Simulation summary

NaAgGaCl5 [C2/c, No. 15] by r2SCAN+rVV10 => Vzz at the Ga nucleus 2.49 ×10²¹ V/m², EFG asymmetry parameter η at the Ga site 0.43, absolute value of the nuclear quadrupole coupling constant of gallium 10.3 MHz, highest nuclear quadrupole resonance frequency of gallium 5.30 MHz
monoclinic CrCl3 by GW (G0W0@r2SCAN) => calculated minimum direct band gap 4.14 eV, calculated band gap with SOC 4.11 eV, energy separation between the spin-up and spin-down valence band maxima 1.21 eV, abs(E_CBM↑ − E_CBM↓) 0.44 eV, quasiparticle renormalization factor Z at the VBM 0.72, quasiparticle weight at the conduction band minimum 0.71 [measured: optical gap = 3.1 eV (monoclinic layered, optical transmission)]
LiMgIrCl6 [P-31c] by r2SCAN => closest Ir–Cl contact distance 2.36 Å, closest Mg–Cl contact distance 2.49 Å, closest Li–Cl contact distance 2.65 Å
Ag3TeS [R-3, No. 148] by r2SCAN => Vzz at the Ag nucleus 6.11 ×10²¹ V/m², EFG asymmetry parameter η at the Ag site 0.67, Vzz at the Te nucleus 14.7 ×10²¹ V/m², EFG asymmetry parameter η at the Te site 0.00, Vzz at the S nucleus 19.9 ×10²¹ V/m², EFG asymmetry parameter η at the S site 0.00
Sr2MgGa [P4/mmm, No. 123] by r2SCAN => bandwidth of hyperbolic dispersion 0.00 eV, mean imaginary dielectric constant ε₂ due to interband transitions at wavelengths of 800 to 2500 nm 32
LiLu(CO3)2 [R-3, No. 148] by r2SCAN => average Bader volume of Li 3.3 Å³, average Bader volume of Lu 11.9 Å³, average Bader volume of C 3.0 Å³, average Bader volume of O 13.8 Å³
Zr6NiS2 [P-62m, No. 189] by r2SCAN => plasma energy ħω_p 3.03 eV, root-mean-square Fermi velocity 3.53 ×10⁵ m/s, ρ·λ 20.6 ×10⁻¹⁶ Ω m², smallest principal plasma frequency 1.53 eV, ħω_p (max) 4.78 eV, electrical resistivity times electron mean free path (ρ·λ) for transport along the best axis 8.54 ×10⁻¹⁶ Ω m²
ZnGa8Al5 [I-4] by r2SCAN => ε2 at 0.5 eV excluding the intraband (Drude) term 247, ε2 at 0.75 eV excluding the intraband (Drude) term 148, ε2 at 1 eV excluding the intraband (Drude) term 111, ε2 at 1.25 eV excluding the intraband (Drude) term 74, ε2 at 1.5 eV excluding the intraband (Drude) term 55, ε2 at 2 eV excluding the intraband (Drude) term 38